Simulation summary

When a neutral Si vacancy (V_Si) (site 2 of 5) in monoclinic SnSi5Ge6 [Pm, monoclinic] (24-atom cell, μi = μi(pure element)) is calculated with revPBE (remark: doubtful: it includes the strain energy of another functional's geometry), the formation energy E_f is 1.8 eV. When Ag substituting for Si (site 1 of 2) in coesite (SiO2) [C2/c] (1 in 8) is calculated with r²SCAN, the a is 7.176 Å, the unit-cell parameter b is 12.35 Å, the c is 7.145 Å, the mean dopant–neighbour distance over the 4 closest atoms is 2.028 Å and the relative variation of the volume per atom is 0.538 %. When a 2D form of hexagonal Ga2SeS [P63mc, hexagonal] (3-layer stack) is calculated with PBE+D3(BJ) (remark: doubtful), the IP is 5.2 eV. We ran SevenNet-0 (machine-learned potential) on rhombohedral AlSc2InO6 [R3, rhombohedral] and found that its elastic constant C44 is 72.35 GPa, its Γ-point frequency of the computational cell's topmost phonon branch is 628.6 cm-1, its νH is 0.315, its isotropic aggregate VP is 7.526 km/s, its vt (polycrystal) is 3.912 km/s and its θD from elastic constants is 579.1 K. We ran r2SCAN+rVV10 on orthorhombic ZnGaAlO4 [Imma, orthorhombic] and found that its computed largest energy gap near the Fermi level is 3.928 eV and its computed energy gap between occupied and unoccupied states is 3.928 eV. Measurements on Ni3Fe (Pm-3m) find a volume of 11.14 Å³/atom (diffraction). When cubic Ni3Fe [Fm-3m, cubic] is calculated with LDA, the volume per atom is 10 Å³/atom. When Sn3Pb3Ge6Si8 [Pm] is calculated with TPSS (remark: doubtful: it includes the strain energy of another functional's geometry), the ΔE_mix vs. Cm Sn3Ge3Si4 and Cm Pb3Ge3Si4 is 2.253 meV atom⁻¹. We ran GGA-PBEsol on a (0001)-oriented rhombohedral Mo3W surface [R-3m, rhombohedral] (4.5 Å thin film) and found that its specific surface energy is 3.4 J m-2. When the neutral H interstitial (H_i) in rhombohedral In3AlS6 [R3, rhombohedral] (30-atom cell, μi = μi(pure element)) is calculated with PET-OMat-S+D3(BJ) (machine-learned potential), the formation energy E_f is 0.6 eV. When monoclinic Sn2S3Se [Pm, monoclinic] is calculated with PBE+D3(BJ), the formation energy is -0.5 eV per atom. Measurements on CdS (P63mc) find an electron affinity of 4.8 eV (single crystal, photoemission). We ran WC on the (10-10) surface of hexagonal cadmium(II) sulfide (CdS) [P63/mmc, hexagonal] (13.2 Å thin film) and found that its CBM depth below vacuum is 5.2 eV. We ran PBE0@PBE on ilmenite-type zinc metagermanate [R-3, rhombohedral] and found that its computed largest energy gap near the Fermi level is 5.056 eV and its computed energy gap between occupied and unoccupied states is 5.056 eV. We ran GGA-PBE on monoclinic Ga2InSc3N6 [C2, monoclinic] and found that its CBM effective mass is 0.56 m0. We ran GGA-PBEsol on a B dopant on a C site (B_C) in trigonal niobium subcarbide (Nb2C) [P-3m1, trigonal] (-1% (0001) epitaxial strain, dopant fraction 1/9) and found that its a is 3.079 Å, its c is 4.986 Å, its mean dopant–neighbour distance over the 6 closest atoms is 2.208 Å and its relative variation of the volume per atom is 0.220 %. When a (001) film of OsSe2 (about 9 Å thick) is calculated with GGA-PBEsol, the a is 5.931 Å, the unit-cell parameter b is 5.931 Å, the average nearest-neighbor distance is 2.392 Å and the thickness between the outermost atoms is 7.369 Å. When a (010)-oriented monoclinic Al5ScN6 surface [C2/m, monoclinic] (13.2 Å thin film) is calculated with GGA-PBEsol, the CBM depth below vacuum is 3.8 eV.